{"compound": "trigonal Rh2MgSrGe2", "space_group": "P-3m1", "method": "DFT-r2SCAN", "density of states within about 0.2 eV of the Fermi level [states/eV per atom]": 0.521, "Drude plasma energy (mean over directions) [eV]": 4.567, "Drude plasma energy (in the basal plane) [eV]": 5.309, "Drude plasma energy (along c) [eV]": 2.491, "resistivity times mean free path, ρλ (mean over directions) [10⁻¹⁶ Ω m²]": 14.03, "resistivity times mean free path, ρλ (in the basal plane) [10⁻¹⁶ Ω m²]": 10.94}
{"compound": "hexagonal FeVP", "space_group": "P6_3/mmc", "method": "DFT-r2SCAN", "bulk modulus [GPa]": 246}
{"compound": "orthorhombic AlGaBP3", "space_group": "Imm2", "system": "constrained to the GaAlBAs3 lattice", "method": "PBEsol+D3(BJ)-ATM", "lowest optical phonon at the zone centre (negative if imaginary) [cm⁻¹]": 113.5}
{"compound": "vacancy-ordered double perovskite TiRb2Cl6", "method": "MS1", "formation energy [eV/atom]": -2.0, "experiment": "formation enthalpy = -1767 kJ/mol"}
{"compound": "Cs2SiP2", "space_group": "Ibam", "method": "PBEsol+D3(BJ)", "volume [Å³/atom]": 30, "experiment": "volume = 32.66 Å³/atom (diffraction)"}
{"compound": "HfZr3P2", "space_group": "I4mm", "method": "r2SCAN+SOC", "density of states within about 0.2 eV of the Fermi level [states/eV per atom]": 0.529}
{"compound": "cubic AlCoIrZr", "space_group": "F-43m", "method": "DFT-PBEsol", "volume [Å³/atom]": 15}
{"compound": "tetragonal GaAgMg2Se4", "space_group": "I-42m", "system": "under +2.25% shear between [100] and [001]", "method": "DFT-HSE06", "calculated smallest direct gap [eV]": 2.458}
{"compound": "cubic MgCaRb2F6", "space_group": "Fm-3m", "method": "r2SCAN+D3(BJ)", "formation energy [eV/atom]": -3.7}
{"compound": "HfNbNi", "space_group": "Ima2", "method": "DFT (LDA)", "remark": "doubtful: it includes the strain energy of another functional's geometry", "formation energy [eV/atom]": -0.3}
{"compound": "trigonal Ti2TaSi3C6", "space_group": "P3m1", "method": "DFT-PBEsol", "volume [Å³/atom]": 12}
{"compound": "K2PI5", "space_group": "I4mm", "method": "DFT-r2SCAN", "formation energy [eV/atom]": -1.0}
{"compound": "tetragonal Al2Pt2Ba", "space_group": "I4/mmm", "method": "SevenNet-0 (machine-learned potential)", "remark": "without LO-TO splitting", "highest zone-center phonon frequency [cm-1]": 264}
{"compound": "D0c AlPt3", "method": "PET-OMAD-S (machine-learned potential)", "volume [Å³/atom]": 15}
{"compound": "tetragonal WMo5", "space_group": "P4/mmm", "method": "GAM", "remark": "doubtful", "density of states within about 0.2 eV of the Fermi level [states/eV per atom]": 0.545}
{"compound": "2H-GaS", "system": "under +3.38% shear between [1-100] and [11-20]", "method": "rVV10", "lowest optical phonon at the zone centre (negative if imaginary) [cm⁻¹]": 22.53}